Calculated properties

AuNi2Hf2 (space group P4/mbm, #127) by PBEsol -> formation energy per atom -0.60 eV/atom
CdTl2Te2 (space group P2_1/m, #11) by N12-SX -> calculated VBM–CBM gap 0.49 eV
wurtzite AlAs (space group P6_3mc, #186) by PBEsol -> V/N 22.9 Å³ per atom [measured: AlAs (F-43m): volume 22.67 Å³/atom (diffraction)]
Zr4SiN5 (space group R-3m, #166) by r2SCAN+rVV10 (remark: doubtful) -> density of states within about 0.2 eV of the Fermi energy 0.356 states/eV per atom
LuMg4La3 (space group P4/mmm, #123) by rMS-RPBEl (remark: doubtful: it includes the strain energy of another functional's geometry) -> formation energy per atom -0.08 eV/atom
PtSnS4 (space group P-4m2, #115) by PET-OMat-S (machine-learned potential) -> V/N 22.8 Å³ per atom
In3PAsSb (space group Pm), -3.6% uniaxial strain along [100], other dimensions held by SOGGA (remark: doubtful) -> extinction coefficient at 589 nm 1.396
ZnAg (space group Fd-3m) by r²SCAN -> V/N 15.8 Å³ per atom [measured: ZnAg (Pm-3m): volume 15.72 Å³/atom (diffraction)]